Calculated properties

At the hybrid DFT (HSE06) level, Be35AgO36 in Cm, #8 shows a computed E_g of 1.28 eV.
According to hybrid DFT (HSE06), Nb2OF8 in C2/m has a computed E_g of 4.82 eV.
At the B3LYP level, Al8GaAg16B7S32 in I-4, #82 shows a computed E_g of 3.30 eV.
According to HSE06 with spin-orbit coupling, HgCd3S4 in P-43m has a computed E_g of 1.65 eV.
At the DFT (r2SCAN) level, PdWTi2 in Fm-3m, #225 shows a computed E_g of 0.00 eV.
At the HSE06 with spin-orbit coupling level, InScS3 in Cmc21, #36 shows a computed E_g of 2.67 eV.
According to hybrid DFT (HSE06), MgAlO5P in Pnnm, #58 has a computed E_g of 6.11 eV.
At the hybrid DFT (HSE06) level, Zr8GaGe7O32 in I-4, #82 shows a computed E_g of 0.00 eV.
According to r²SCAN+rVV10, CuPdZr in P4/nmm, #129 has a computed E_g of 0.00 eV.
At the hybrid DFT (HSE06) level, Ru5Sr18TlNa6O36 in P-3, #147 shows a computed E_g of 0.81 eV.
At the DFT (r2SCAN) level, Ag6TeO8 in R-3, #148 shows a computed E_g of 0.10 eV.
According to hybrid DFT (HSE06), VS3 in P21/m has a computed E_g of 1.54 eV.
According to B3LYP, InAu31S16 in R-3m, #166 has a computed E_g of 2.44 eV.
At the DFT (r2SCAN) level, ordered BeGe0.5Si0.5N2 in Pc, #7 shows a computed E_g of 5.21 eV.
In experiments on ZnCN2 (I-42d), the band gap is 4.32 eV (indirect gap). According to an optimally tuned hybrid with spin-orbit coupling, ZnCN2 in I-42d, #122 has a computed E_g of 6.00 eV.
Experiment gives NiPSe3 (C2/m) an optical gap of 1.2 eV. At the hybrid DFT (HSE06) level, NiPSe3 in C2/m, #12 shows a computed E_g of 2.42 eV.
According to hybrid DFT (HSE06), CdThMo3O12 in P63/m has a computed E_g of 5.28 eV.
At the hybrid DFT (HSE06) level, SrZrSe3 in Pnma shows a computed E_g of 0.83 eV.
At the r²SCAN+rVV10 level, PtAgPS2 in Cmc21, #36 shows a computed E_g of 0.43 eV.
According to HSE06+D3, DySeF in P4/nmm, #129 (remark: 4f levels left out) has a computed E_g of 1.59 eV.
At the DFT (r2SCAN) level, Ga6Ba2O11 in Pnnm, #58 shows a computed E_g of 3.49 eV.
According to hybrid DFT (HSE06), BiBeHf in Cmcm, #63 has a computed E_g of 0.00 eV.
According to hybrid DFT (HSE06), AgHg2GaTe4 in I-42m has a computed E_g of 0.60 eV.
At the hybrid DFT (HSE06) level, WAl2O6 in P-31m, #162 shows a computed E_g of 3.80 eV.
According to hybrid DFT (HSE06), BaPbO3 in Imma has a computed E_g of 0.50 eV.
At the r²SCAN+rVV10 level, Bi2AuLa in P4/nmm, #129 shows a computed E_g of 0.00 eV.
According to hybrid DFT (HSE06), Tl2Hg6Te in C2/c, #15 has a computed E_g of 0.11 eV.
According to DFT (r2SCAN), Al3PtNd in I4mm, #107 (remark: 4f levels left out) has a computed E_g of 0.00 eV.
According to hybrid DFT (HSE06), SbO5P in C2/c, #15 has a computed E_g of 4.90 eV.
According to r²SCAN+rVV10, orthorhombic MgB12C2 has a computed E_g of 2.38 eV.
Experimentally, PtS (tetragonal, B17, P42/mmc) has a band gap of 0.64 eV (polycrystal, thermal gap, p-type). According to hybrid DFT (HSE06), PtS in P42/m, #84 has a computed E_g of 1.25 eV.
At the hybrid DFT (HSE06) level, anhydrous copper nitroprusside (CuFeN6OC5) shows a computed E_g of 3.93 eV.